Simulation summary

1. wurtzite GaAs (space group P63mc), (11-20) surface, 10.1 Å film: r2SCAN meta-GGA valence band maximum below the vacuum level 5.39 eV [expt.: GaAs (F-43m): ionisation energy = 5.4 eV]
2. GeSi3Sn2 (space group P1), neutral Sn-on-Si antisite defect (Sn_Si) (site 4 of 6), 24 atoms per supercell, pure elements as reference: LAK (remark: doubtful: it includes the strain energy of another functional's geometry) formation energy 0.31 eV
3. CdLi4P2(11-20) (space group R-3m), 6.6 Å thick layer: DFT (PBE) specific surface energy 0.51 J/m²
4. HInO2 (space group Pmn2_1): rSCAN calculated largest energy gap near the Fermi level 2.276 eV, calculated E_gap (HOMO-LUMO) 2.276 eV [expt.: optical gap = 3.7 eV (at an unstated temperature, by diffuse reflectance, on a powder)]
5. ordered Hf0.5Zr0.5Al3 (space group I4mm), Sc incorporated on the Hf sublattice (Sc_Hf), 20% Sc doping: SCAN near-Fermi-level density of states (DOS, window half-width ≈ 0.4 eV) 0.268 states/eV per atom
6. Na2Se3 (disodium triselenide) (space group Cmc2_1): PET-MAD-S 1.6 (machine-learned potential) volume 24.8 Å³ per atom
7. CuPt-ordered In0.5Ga0.5Sb, Pb incorporated on the In sublattice (Pb_In), 1 out of 7: vdW-DF-cx (remark: doubtful: it includes the strain energy of another functional's geometry) substitution energy E_sub 0.72 eV
8. tetragonal calcium acetylide(110), 13.5 Å thick layer: r2SCAN meta-GGA average nearest-neighbor distance 1.695 angstrom, distance between the top and bottom atomic planes of the slab 11.02 angstrom, shortest interatomic distance 1.254 angstrom
9. Ni3S2 (nickel subsulphide) (space group R32), (0001) surface plane, 4.8 Å thick layer: DFT (PBE) workfunction 5.28 eV
10. La2OSeS (space group Pmn21): SevenNet-l3i5 (machine-learned potential) volume 24.4 Å³ per atom
11. SnGeO4 (space group P-421m), (001) surface, 6.1 Å film: r2SCAN meta-GGA valence band maximum below the vacuum level 8.29 eV
12. SSb2SeTe (space group R3m): PBE+D3(BJ) effective mass of electrons 0.12 m0
13. ordered Sn0.5Si0.5STe0.5Se0.5, two-dimensional crystal: HSE06 hybrid DFT calculated band gap E_g 0.00 eV
14. CaLi2 (space group I41/amd), La substituting for Ca, 1 in 8: DFT (PBEsol) unit cell dimension a 6.083 angstrom, cell parameter along the c axis 8.747 angstrom, average bond length at the dopant site (16 nearest neighbors) 3.613 angstrom, relative change in mean atomic volume -0.909 %
15. Si3GeC2 (space group Pm): GFN1-xTB (tight binding) bulk elastic modulus 133 GPa
16. Hg2S2TeZn (space group Cm), neutral Hg-on-Te antisite defect (Hg_Te), 30 atoms per supercell, pure elements as reference: DFT-LDA (remark: doubtful: it includes the strain energy of another functional's geometry) formation energy 2.09 eV
17. AlBNP (space group R3m), neutral P interstitial (P_i), 28 atoms per supercell, pure elements as reference: PBE+D3(BJ) formation energy 5.26 eV
18. HfTiSiGe (space group P1), neutral Hf vacancy (next to 3 Ge and 4 Si), 32-atom cell: DFT (PBEsol) near-Fermi-level density of states (DOS, window half-width ≈ 0.4 eV) 0.454 states/eV per atom
19. ordered ScAl0.5In0.5O3 (space group R3): DFT (PBEsol) volume 11.0 Å³ per atom
20. 2H-tungsten(IV) selenide, S incorporated on the Se sublattice (S_Se), 1 out of 16: PBE+D3(BJ) substitution energy E_sub -0.57 eV
21. As2BaO8Pb2 (space group P1): DFT (PBE) (remark: doubtful: it includes the strain energy of another functional's geometry) formation energy from the elements -1.59 eV/atom
22. TaS2, P substituting for S in a sheet, 1 in 24: DFT (PBE) workfunction 5.94 eV
23. Ge3Si (space group P-4m2), (100) surface, 5.9 Å film, hydrogen-capped: DFT-LDA (remark: doubtful: it includes the strain energy of another functional's geometry) surface energy referenced to the bulk and molecular H2 0.144 J/m²
24. ordered Ca0.5Sr0.5O2(100) (space group I422), 12.1 Å thick layer: DFT (PBEsol) valence band maximum below the vacuum level 3.75 eV